Calculated properties

[PBEsol] SnLiKS2 (space group C2/m, No. 12), at 3 GPa: volume = 22.5 Å³/atom
[MACE-MPA-0+D3(BJ) (machine-learned potential)] Ca3ZnN2O (space group P4/mmm): volume = 15.1 Å³/atom
[WC] HfGa2Al (space group I4/mmm): volume = 16.8 Å³/atom
[HSE06] BeCu2GeSe4 (space group I-42m): volume = 20.5 Å³/atom
[HSE12] Mg2YSi2 (space group P4/mmm): volume = 20.0 Å³/atom
[r2SCAN] Zn3VNb2Ti6 (space group Cmmm, No. 65), +2.4% biaxial strain in the (001) plane: volume = 16.3 Å³/atom
[r2SCAN] Ruddlesden-Popper Sr2TiO4 (space group I4/mmm), +1.5% biaxial strain in the (110) plane: volume = 13.9 Å³/atom; vs experiment: unstrained Sr2TiO4 (I4/mmm): volume 13.58 Å³/atom (diffraction)
[r2SCAN] Ca2Ru (space group Fm-3m): volume = 26.8 Å³/atom